When a neutral vacancy on the nitrogen sublattice in a sheet of hafnium nitride iodide (HfNI) (supercell of 24 atoms at an in-plane biaxial strain of -2%) is calculated with revPBE (remark: doubtful), the work function Φ is 3.55 eV.

When TiSnO$_4$(100) [No. 65] (10.0 Å thin film) is calculated with DFT (PBEsol), the valence band maximum below the vacuum level is 7.55 eV.

We ran vdW-DF-C09 on TaNb(100) [No. 11] (11.2 Å thin film) and found that its calculated electronic band gap is 0.00 eV.

We ran PBE0 on an arsenic atom occupying a tellurium lattice site in Mo$_2$S$_3$Te [No. 156] (1/4 substitution) and found that its calculated largest spacing between adjacent energy levels near the Fermi level is 0.529 eV and its calculated highest occupied to lowest unoccupied eigenvalue gap is 0.000 eV.

When Ti$_2$HfCN$_2$ [No. 139] is calculated with DFT (PBE), the bulk modulus B$_0$ is 257 GPa.

In experiments on WSeS (P3m1), the optical gap is 1.9 eV (film, 1 layer, 0 K, photoluminescence). When a sheet of WSeS [P-3m1] (3 layers) is calculated with LAK, the calculated electronic band gap is 1.11 eV.

We ran r2SCAN meta-GGA on Al$_3$In$_5$Ga$_2$As$_{10}$ [No. 6] and found that its electron effective mass is 0.06 m0.

When HZO (HfZrO$_4$) [No. 88] is calculated with DFT (PBEsol), the ρ$_{calc}$ is 8.380 g cm⁻³, the ⟨d$_{NN}$⟩ is 2.064 Å, the length of lattice vector a is 5.057 Å, the c-axis lattice parameter is 10.34 Å and the average distance between Zr and its 4 nearest neighbours is 2.073 Å.